Computed values

As measured, BaSnO3 (Pm-3m) has a volume of 13.87 Å³/atom (diffraction). hybrid DFT (HSE06) gives cubic BaSnO3 an average volume per atom of 14 A^3/atom.
In experiments on FeSi2 (Cmce), the smallest direct gap is 0.85 eV (beta, optical). r²SCAN+D4 gives β-FeSi2 a calculated direct gap Eg^dir of 1.05 eV.
PBE0 gives KTP-type RbTiO(PO4) an elastic constant C33 of 165 GPa, an elastic constant C44 of 57.0 GPa and an elastic constant C66 of 48.4 GPa.
Measurements on Na2S (Fm-3m) find a C11 of 81.4 GPa (antifluorite) and a C12 of 33.4 GPa (antifluorite). vdW-DF2 gives antifluorite Na2S (space group Fm-3m) a polycrystalline shear modulus G of 18.5 GPa, an aggregate Young's modulus of 45.6 GPa, a ν (polycrystalline) of 0.233, an elastic constant C11 of 54.1 GPa, an elastic constant C12 of 15.6 GPa and an elastic constant C13 of 15.6 GPa.
DFT (r2SCAN) gives YCu (space group Pm-3m) an average volume per atom of 21 A^3/atom.
As measured, MoC (P63/mmc) has a = 2.932, c = 10.97 Å (γ', TiP type, probably stabilised by oxygen or other impurities). vdW-DF3-opt2 predicts that TiP-type MoC has a lattice parameter along the a axis of 3.001 angstrom and a cell parameter along the c axis of 10.673 angstrom.
Measurements on EuO (Fm-3m) find a volume of 17.01 Å³/atom (diffraction). r²SCAN0 gives EuO (space group Fm-3m) an average volume per atom of 17 A^3/atom.
Experimentally, AlN (P63mc) has a band gap of 6.28 eV. r²SCAN with spin-orbit coupling gives wurtzite AlN (space group P63mc) (on the r2SCAN structure) a calculated direct gap Eg^dir of 4.88 eV.